Computed values

MgTiO₃ [Cmcm] (in the unit cell of MgGeO₃) was studied in PBEsol (remark: without LO-TO splitting), where its highest phonon wavenumber at q = 0 (without LO–TO splitting) equals 759 cm⁻¹. In the lab, unstrained MgTiO3 (R-3) shows a highest zone-centre phonon of 714 cm⁻¹ (powder, 293 K, Raman spectroscopy).
Within r2SCAN, GeC [P6₃mc] (in the unit cell of SiC) is found to have an average nearest-neighbor distance of 1.884 Å and an average nearest-neighbor distance at the 4-coordinate Ge site of 1.886 Å.
TaVWRu [P4mm] was studied in r2SCAN, where its E_f equals -0.27 eV/atom.
Within r²SCAN+SOC, Nb3Ga [Pmmn] is found to have a volume of 17.3 A^3/atom. When Nb3Ga (Pm-3n) is measured, the volume is 17.21 Å³/atom (diffraction).
Within PBEsol, Pd₂AgGa [P4/mmm] is found to have a product of resistivity and electron mean free path, averaged over directions of 10.95 10⁻¹⁶ Ω m², a ρλ figure of merit for basal-plane transport of 12.13 10⁻¹⁶ Ω m², a ρ0λ along c of 9.172 10⁻¹⁶ Ω m², a VRH Poisson's ratio of 0.353, an aggregate compressional wave velocity VP of 4.561 km/s and a polycrystalline shear wave velocity of 2.174 km/s.
VZr₂ [P6/mmm] was studied in PBEsol, where its calculated band-gap energy equals 0.00 eV.
Cd4Mg2STe5 [P3m1] was studied in r²SCAN+D3(BJ)-ATM, where its volume equals 32.4 A^3/atom.
Within PBEsol, HgAlSBr [Cm] is found to have a hole effective mass (harmonic mean over directions) of 0.799 m₀.
AgInTe₂ [P4̄m2] was studied in PET-MAD-S 1.6 (machine-learned potential), where its average lattice thermal conductivity at 300 K equals 1.979 W/(m·K), its κL perpendicular to c at 300 K equals 2.064 W/(m·K), its lattice contribution to the c-axis thermal conductivity at 300 K equals 1.810 W/(m·K) and its direction-averaged lattice contribution to the thermal conductivity at 300 K with every element isotopically pure equals 1.986 W/(m·K). As measured, AgInTe2 (I-42d) has a thermal conductivity of 2.05 W/(m K) (polycrystal, 295 K, laser flash). As measured, AgInTe2 (chalcopyrite, I-42d) has a thermal conductivity of 0.8 W/(m K) (polycrystal, total thermal conductivity).
Zr₂CdN [Cmcm] was studied in HSE06, where its calculated band-gap energy equals 0.00 eV.
Within r2SCAN, NaBiTe2 [R3m] is found to have a frequency of the lowest Γ-point optical mode (negative values denote imaginary frequencies) of 62.96 cm⁻¹.
B2 CoFe [Pm3̄m] (-3% biaxial strain in (111), no Poisson relaxation) was studied in PBEsol, where its frequency of the lowest Γ-point optical mode (negative values denote imaginary frequencies) equals 259.7 cm⁻¹.